Simulation summary

Task: estimate the r2SCAN result for As1 Fe1 Ge1 in Pmn2_1.
Answer: energy of formation 0.05 eV/atom

Task: estimate the r2SCAN result for Ge1 Sc6 in P2_1 (without spin polarization).
Answer: volume 23.2 Å³/atom

Q: What does PBEsol give for B2 Mg3 Ni1 Pd12 in R3m?
A: The largest atomic moment is 0.71 μB, the magnetisation is 0.00 T, the size of the spin polarisation at Fermi level is 0.00 % and the lead of parallel spins over the best other order is -11 meV per magnetic atom.

Task: estimate the PBEsol result for Co4 Li2 Mo1 Ta1 in P4/mmm.
Answer: volume 11.7 Å³/atom

Task: estimate the r2SCAN+rVV10 result for PdGaS3 in C2/m.
Answer: net moment 0.00 μB/atom

Q: What does r2SCAN give for P2 S4 Se1 in I-4?
A: The density is 2.54 g/cm³, the energy above competing phases is 74 meV/atom and the cohesive energy is 3.14 eV/atom.

Q: What does r2SCAN+U give for Cu3 Mn1 O9 Rh4 in P-6m2?
A: The calculated least direct gap is 0.33 eV.

Q: What does r2SCAN give for O21 Sr7 Ta4 Ti2 in P1 (without spin polarization)?
A: The volume is 13.1 Å³/atom.

Q: What does r2SCAN give for Au1 Sb3 Ti2 Zn1 in Cm?
A: The energy of formation is -0.36 eV/atom.

Task: estimate the r2SCAN result for B2 Mg1 O4 in I422.
Answer: energy of formation -2.54 eV/atom

Q: What does r2SCAN give for a (001)-oriented surface of Pt1 S2 Zn1 in P4_2/mmc?
A: The surface energy is 0.71 J/m2.

Q: What does r2SCAN+U+rVV10 give for MoOBr2 in C2/m?
A: The spin polarisation of a current along its best direction is 0.00 %, the largest altermagnetic splitting is 0.00 eV and the mean altermagnetic splitting is 0.000 eV.

Q: What does r2SCAN give for YW4B in C2/m?
A: The density is 14.17 g/cm³, the energy above competing phases is 60 meV/atom, the cohesive energy is 7.14 eV/atom and the states at Fermi level is 0.44 per eV per atom.

Task: estimate the r2SCAN result for Ir1 Nb3 in Pm-3n.
Answer: volume 17.1 Å³/atom
In the lab, Ir1 Nb3 (Pm-3n) shows a volume of 16.92 Å³/atom (diffraction).

Q: What does r2SCAN give for B1 In2 in R-3m?
A: The net moment is 0.00 μB/atom.

Q: What does r2SCAN give for ZnGeO2 in R3m?
A: The net moment is 0.00 μB/atom.

Q: What does r2SCAN give for Ag1 F4 Mg1 in Cc?
A: The density is 4.58 g/cm³ and the cohesive energy is 3.87 eV/atom.

Q: What does r2SCAN+rVV10 give for a (10-11)-oriented surface of As2 Cd2 Mg1 in P-3m1?
A: The surface energy is 0.73 J/m2.

Task: estimate the r2SCAN+rVV10 result for As2 Cr2 Sc1 in Pnma.
Answer: net moment 0.00 μB/atom

Q: What does PBEsol give for B3 Mn1 Ru3 Tc3 in P6_3mc?
A: The energy of formation is -0.28 eV/atom.

Q: What does r2SCAN give for Ga2 S4 Zn1 in P-3m1?
A: The energy of formation is -0.66 eV/atom.

Q: What does r2SCAN+rVV10 give for C5H4 in P1?
A: The bulk modulus is 38 GPa.

Q: What does HSEsol give for Sr3CaH6F2 in F-43m?
A: The volume is 15.2 Å³/atom.

Q: What does r2SCAN+U give for In3 Mo1 O6 in P1?
A: The net moment is 0.00 μB/atom.